Simulation summary

r²SCAN gives catangasite (TaGa$_{3}$Ca$_{3}$Si$_{2}$O$_{14}$) (remark: without LO-TO splitting) a top optical phonon of 997 cm⁻¹.
r²SCAN gives CsIr2O6 (Fd-3m) (remark: the magnetic order is undecided) a largest atomic moment of 0.51 μB, a magnetisation of 0.08 T, a size of the spin polarisation at Fermi level of 24 % and a lead of parallel spins over the best other order of -6 meV per magnetic atom.
r²SCAN predicts that a dilute solid solution of zinc in MoHf$_{5}$N$_{6}$ (#12) has a heat of solution of Zn of 0.16 eV, a heat of solution of Zn at saturation of 0.23 eV and a change of volume by one atom of Zn of -2.1 Å³.
r²SCAN gives AgRb$_{2}$AsS$_{4}$ (#70) a computed least direct gap of 1.89 eV.
Experiment gives NbGaCa4O8 (P21/c) a volume of 13.39 Å³/atom (298 K, diffraction). r²SCAN predicts that NbGaCa$_{4}$O$_{8}$ (#14) has a volume of 13 Å³ per atom.
r²SCAN gives Zn$_{2}$PtCa$_{3}$ (#62) an energy of formation of -0.5 eV per atom.
r²SCAN gives CsCl-type TcTi a shear modulus of 74 GPa and a Young's modulus of 200 GPa.
r2SCAN+rVV10 predicts that Sc2NiAs (Amm2) has an energy of formation of -1.0 eV per atom.
In experiments on NbBiO4 (Pnna), the optical gap is 3.08 eV (at an unstated temperature, by diffuse reflectance, on a polycrystal). DD-RSH-CAM with spin-orbit coupling gives alpha-NbBiO$_{4}$ a computed band gap of 4.8 eV.
r²SCAN predicts that the (011) facet of W$_{2}$TmLiO$_{8}$ (#13) has a surface energy of 0.6 J/m².
r²SCAN predicts that In7V8WO28 (C2) (remark: the magnetic order is undecided) has a net moment of 0.2 μB per atom.
the study of doping limits (r2SCAN, against HSE06's band edges) gives MgO a p-type doping limit above the valence-band top of 0.11 eV, a n-type doping limit below the conduction-band bottom of 0.57 eV and a lower doping limit of 0.11 eV.
r2SCAN+rVV10 predicts that In2GaAs3 (I-4m2) has an energy of formation of -0.4 eV per atom.
HSE06 with spin-orbit coupling gives SnCu$_{2}$Te$_{2}$S (#36) a band gap by HSE06 with spin-orbit coupling of 0.52 eV.
In the lab, Os2Pr (Fd-3m) shows a volume of 18.75 Å³/atom (diffraction). r²SCAN gives C14 Os$_{2}$Pr a volume of 19 Å³ per atom.
r²SCAN predicts that Cu$_{6}$BiSe$_{6}$ (#62) has a density of 6.81 g/cm³, an energy above competing phases of 28 meV/atom, a cohesive energy of 3.35 eV/atom and a states at Fermi level of 0.29 per eV per atom.
HSE06 gives spinel In$_{2}$ZnO$_{4}$ a computed band gap of 3.0 eV.
r²SCAN gives the (013) facet of Zn$_{2}$Pd$_{3}$Mg$_{3}$ (#71) a work function of 3.3 eV.
r²SCAN gives the (11$\bar{2}$1) facet of Cu$_{3}$LaSe$_{3}$ (#162) an ionization potential of 4.1 eV.
r²SCAN predicts that the (113) facet of MoWB (#69) has a work function of 4.7 eV.
derived from r2SCAN, and from the RPA on the lowest face (on RPBE's orbitals, with r2SCAN's relaxation) predicts that Be$_{4}$Mo (#139) has a ratio of shear modulus times atomic spacing to surface energy by the RPA of 12.1.
r2SCAN+rVV10 gives Na$_{6}$MgTi$_{3}$Si$_{2}$O$_{24}$P$_{4}$ (#1) a shear modulus of 60 GPa and a Young's modulus of 150 GPa.
r²SCAN predicts that 1T-HfTe2 (P-3m1) has a net moment of 0.0 μB per atom.
RPBE predicts that the (130) facet of ZnIrZr (#63) has an adsorption energy of O by RPBE of -1.32 eV, an adsorption energy of C by RPBE of 2.47 eV and an adsorption energy of C less that of O by RPBE of 3.787 eV.
r²SCAN gives Zr2BN (R-3m) a volume of 13 Å³ per atom.
r²SCAN gives the (42$\bar{1}$) facet of Ga$_{6}$Mn$_{5}$ (#12) a work function of 4.4 eV.
HSE06 predicts that spinel MgY$_{2}$Se$_{4}$ has a volume of 28 Å³ per atom.
r²SCAN predicts that HfK$_{2}$F$_{6}$ (#225) has a volume of 17 Å³ per atom.
r²SCAN predicts that the (11$\bar{2}$0) facet of Ta$_{5}$Si$_{3}$B (#193) has a surface energy of 2.5 J/m².
r2SCAN+U gives V$_{3}$HfO$_{9}$ (#9) a computed band gap of 0.7 eV.
r²SCAN predicts that Ho$_{3}$CoSi$_{2}$ (holmium cobalt silicide) (Pnma) has an energy of formation of -0.7 eV per atom.
r2SCAN+rVV10 predicts that Sn$_{3}$Dy$_{10}$Sb$_{3}$ (#189) has a share of the equilibrium shape on {0001} of 4.2 %.